First-principles data

formula; symmetry; functional; enthalpy of formation [eV per atom]; experiment
PbGeF4; #129; r2SCAN+rVV10; -2.4; -
Bi2ZnO2Cl4; #115; r2SCAN+rVV10; -1.5; -
K2VH7; #156; DFT (PBEsol); 0.0; -
Cs2NaSbF6; #225; r2SCAN+rVV10; -2.8; -
HfTiO4; #65; r2SCAN meta-GGA; -3.5; HfTiO4 (orthorhombic alpha-PbO2 type, disordered, Pbcn): formation enthalpy = -2034 kJ/mol, or -3.513 eV/atom (powder, 298 K, oxide-melt solution calorimetry with tabulated oxide enthalpies)
LiLaO2; P21/c; r2SCAN meta-GGA; -3.0; -
KIr2As2; #139; r2SCAN meta-GGA; -0.5; -
Li2Be11H24; #9; r2SCAN meta-GGA; -0.1; -